At the HSE06 level, rhombohedral Li₃SbSe₃ (space group R3c) shows a calculated smallest direct gap of 2.91 eV. According to r²SCAN+rVV10, tetragonal InGa₄BiSb₄ (space group I4̄) has an atomic volume of 30.2 Å3/atom. At the HSE06 level, KSbS2 (space group R-3m) shows a calculated smallest direct gap of 1.97 eV. Measurements on KSbS2 (C2/c) find a band gap of 1.67 eV (polycrystal, 300 K, database entry flagged as not calculated). At the HSEsol level, orthorhombic Li₂AuAs (space group Cmcm) shows a heat of formation of -0.62 eV per atom. At the HSE06 level, Ba3Si2O7 (space group R3m) shows a heat of formation of -2.98 eV per atom. According to PBE, trigonal Ba₂SrAs₂ (space group P3̄m1) has a total magnetic moment per atom of 0.00 μB per atom. According to r²SCAN+U+rVV10, orthorhombic LuCoO₃ (space group Pnma) has an atomic volume of 11.6 Å3/atom. Experimentally, LuCoO3 (Pnma) has a volume of 10.01 Å³/atom (diffraction). According to HSE06, tetragonal FrAgAt₂ (space group P4/nmm) has a calculated energy gap of 1.52 eV. At the PBE level, cubic Y₂RuGa₆ (space group Fm3̄m) shows a heat of formation of -0.55 eV per atom. According to r2SCAN, rhombohedral BiGaF₆ (space group R3̄) has a heat of formation of -2.65 eV per atom. At the r²SCAN+U level, triclinic MnTi₃O₆ (space group P1) shows a total magnetic moment per atom of 0.30 μB per atom. At the r²SCAN+U level, cubic Ba₂SrF₆ (space group Fm3̄m) shows an atomic volume of 17.5 Å3/atom. At the r²SCAN+U level, O3-NaTiO₂ (space group R3̄m) shows a total magnetic moment per atom of 0.00 μB per atom. According to PBEsol, rhombohedral Al₂ReO₃(CN)₃ (space group R3) has a calculated energy gap of 0.00 eV. According to HSEsol, cubic InBr (space group Pm3̄m) has a total magnetic moment per atom of 0.00 μB per atom. At the r2SCAN level, tetragonal LuMn₄Si₂H₂ (space group P4₂/mnm) shows a total magnetic moment per atom of 0.00 μB per atom. According to PBEsol+DMFT at 600 K, paramagnetic, rhombohedral Ba₄Cu₃ReO₁₂ (space group R3̄m) (double counting: following, kelvin: 600) has a band gap of the paramagnetic state from DMFT of 0.0 eV, a DMFT mass enhancement 1/Z of 1.9, a linear specific-heat coefficient γ (DMFT, per f.u.) of 47.2 mJ/(mol K²), a DMFT long-time local moment along one axis in the paramagnetic state, maximum over sites of 0.5 μ_B and a maximum instantaneous local moment along a single axis (DMFT) of 0.98 μ_B. At the HSE06 level, arsenopyrite-type OsAsS shows a calculated energy gap of 1.40 eV. As measured, OsAsS (P21/c) has an optical gap of 1.3 eV (298 K, approximate, diffuse reflectance). According to HSE06, KBiPtHfO6 (space group R3) has a calculated energy gap of 3.45 eV. According to PBE, rhombohedral Cu₂B₃S₄ (space group R3m) has a theoretical density of 3.66 g/cc, a decomposition energy ΔEd (compound minus competing phases) of 101 meV per atom and a cohesive energy per atom of 4.44 eV per atom. According to LDA, cubic PCl₅ (space group P4̄3m) (compare: elements) has a volume in the local-density approximation of 27.64 Å3/atom and an energy of formation ΔEf (DFT-LDA) of -0.808 eV per atom. When PCl5 (P4/n) is measured, the formation enthalpy is -106 kcal/mol (relative to white phosphorus). At the r2SCAN level, ZnFe2Te4 (space group I-42m) shows a theoretical density of 5.46 g/cc, a decomposition energy ΔEd (compound minus competing phases) of 100 meV per atom and a cohesive energy per atom of 2.98 eV per atom. According to r2SCAN, tetragonal TcClF₃ (space group P4̄n2) has an atomic volume of 19.2 Å3/atom. At the r²SCAN+U fit to orders level, monoclinic MnFeO₃ (space group Cc) (transition: Néel) shows a Curie-Weiss temperature from energy mapping of -687 K, a magnon bandwidth from energy mapping of 88 meV and a spin-wave velocity (total-energy mapping) of 9.0 km s⁻¹. According to PBE, V2Ni7Si (space group C2/m) has a total magnetic moment per atom of 0.00 μB per atom. At the r2SCAN level, hexagonal LaPtSb (space group P6₃/mmc) shows an energy release (−ΔE) on reactive uptake of N₂ of 0.64 eV per molecule and a relative mass taken up as N₂ in the first step of 3.1 %. According to r²SCAN+rVV10, triclinic VTcCl₆ (space group P1) has a maximum local moment m_max of 2.07 μ_B, a net magnetization of 0.00 T and an E(lowest non-FM order) − E(FM) of -151 meV per magnetic atom. According to r2SCAN, orthorhombic K₂CrIr₃P₄ (space group C222) has an atomic volume of 20.4 Å3/atom. According to r2SCAN, monoclinic Pb₂NiTeO₆ (space group C2/m) has a maximum local moment m_max of 1.66 μ_B, a net magnetization of 0.00 T and an E(lowest non-FM order) − E(FM) of -31.9 meV per magnetic atom. At the r²SCAN+U level, KSrTiOsO6 (space group F-43m) shows a heat of formation of -2.50 eV per atom. According to r²SCAN+U, trigonal Cu₂FeF₉ (space group P3̄m1) has a heat of formation of -1.97 eV per atom. According to r2SCAN, rhombohedral Sr₃NiPtO₆ (space group R3̄c) has a total magnetic moment per atom of 0.00 μB per atom.